Computed values

| Crystal | Space group | System | Functional | Volume [A^3/atom] | observed |
|---|---|---|---|---|---|
| CdLa2MnO6 | R-3 | - | HSE06 hybrid DFT | 12.9 | - |
| Ti2NbMoS8 | Pmm2 | ε_[100] = -2%, uniaxial | r2SCAN+rVV10 | 18.9 | - |
| Ga7AlAs2Sb6 | Pm | - | r2SCAN meta-GGA | 27.3 | - |
| Ca6Fe2O | Fm-3m | - | PET-OMat-S (machine-learned potential) | 28.2 | - |
| Ge2S2SeTe | Cm | at p = 1 GPa | rev-vdW-DF2 | 22.2 | - |
| NbV4Co5 | P4/mmm | - | BEEF-vdW | 12.3 | - |
| V6MnCo | Cmmm | under biaxial strain of -0.75% in the (010) plane | r2SCAN+rVV10 | 12.0 | - |
| NbPtAg3Pd | Pm | Amm2 atomic arrangement | DFT (PBEsol) | 16.0 | - |
| RhCo3Ag3Cu | P-4m2 | - | PET-OMat-S (machine-learned potential) | 14.0 | - |
| alpha-CF4 | C2/c | at 4 GPa | r2SCAN+D3(BJ) | 10.1 | CF4 (C2/c) at ambient pressure: volume 13.28 Å³/atom (diffraction) |
| Ga4Al2P3As3 | Pm | ε_[100] = +3.6%, uniaxial | GFN1-xTB (tight binding) | 23.0 | - |
| HfZr2CoNi2Al3 | Amm2 | under biaxial strain of -1% in the (001) plane | SOGGA | 15.2 | - |
| TaNbSbO7F | Amm2 | - | r2SCAN meta-GGA | 12.0 | - |
| HfTi3CrC5 | R3m | - | vdW-DF-C09 | 10.1 | - |
| PtCu2 | C2/m | at p = 16 GPa | DFT (PBEsol) | 11.8 | - |
| Cr2Fe | Cmcm | - | r2SCAN meta-GGA | 11.3 | - |